DFT results

crystal  symmetry  theory  remark  net moment [μB/atom]  lab value
δ-molybdenum mononitride  No. 186  SCAN  -  0.00  -
pyrochlore ytterbium titanate  -  rVV10  -  0.18  -
fcc calcium  -  GGA-PBE  -  0.00  -
C15 HfV2  Fd-3m  GGA-PBE  -  0.00  -
GGG (gadolinium gallium garnet)  -  HSE  in its own antiferromagnetic order  0.00  -
YNi2B2C  I4/mmm  rev-vdW-DF2  -  0.00  -
chromium monosilicide  No. 198  revTPSS  -  0.29  -
scacchite (manganese(II) chloride)  No. 166  rVV10  in its own antiferromagnetic order  0.00  -
bismuth manganite  No. 15  SCAN  -  0.80  saturation moment per atom 0.72 μB (monoclinic distorted perovskite, ceramic, 5 K, magnetometry)
chromium monoboride  No. 63  PBE0  -  0.04  -
vanadium(III) oxychloride  No. 59  rev-vdW-DF2  in its own antiferromagnetic order  0.00  -
ilmenite-type cobalt titanate  -  r2SCAN+D3  in its own antiferromagnetic order  0.00  -
manganese metasilicate  No. 14  vdW-DF3-opt2  in its own antiferromagnetic order  0.00  -
A15 V$_{3}$Ge  No. 223  HSE  -  0.30  -
A15 niobium-tin  -  r2SCANh  -  0.18  -
cerium(III) oxide  No. 164  HSEsol  in its own antiferromagnetic order  0.00  -
hexagonal Sc$_{3}$In  No. 194  r2SCANh  -  0.49  net moment 0.0338 μB/atom (extrapolated to 0 K, by magnetisation measurements)
C15 NbCo2  Fd-3m  HSE  in its own antiferromagnetic order  0.00  -
ZrMo$_{2}$ Laves phase  -  HSEsol  -  0.00  -
pyrophanite (MnTiO3)  R-3  PBE+U  in its own antiferromagnetic order  0.00  -
K$_{2}$Mn(SO$_{4}$)$_{2}$·2H$_{2}$O  No. 2  revPBE+D3  D3 may have made this false; in its own antiferromagnetic order  0.00  -
Sm2Mn3Sb4S12  C2/m  rVV10  in its own antiferromagnetic order; 4f moments left out  0.00  -
gamma-Ni$_{31}$Si$_{12}$  -  r2SCAN+rVV10  -  0.00  -
Zr$_{2}$Co  No. 140  PBE+D3  -  0.00  -
tetragonal Nb$_{5}$Ge$_{3}$  -  vdW-DF2  -  0.00  -
Fe3Al  Fm-3m  vdW-DF2  -  1.49  saturation moment per atom 1.3 μB
SmRh$_{2}$  No. 227  revPBE  4f moments left out  0.00  saturation moment per atom 0.11 μB (polycrystal, 2 K, vibrating sample magnetometry at 5 T)
tetragonal Heusler Rh$_{2}$FeSn  -  OFR2  -  0.99  saturation moment per atom 0.925 μB
cobalt phosphorus trisulfide  No. 12  PBE+D3  in its own antiferromagnetic order  0.00  -
CsCl-type RuGa  -  r2SCAN-L  -  0.00  -
Ru2VGe  Fm-3m  BLYP  -  0.25  -
orthorhombic gadolinium manganite  -  AM05  -  0.60  -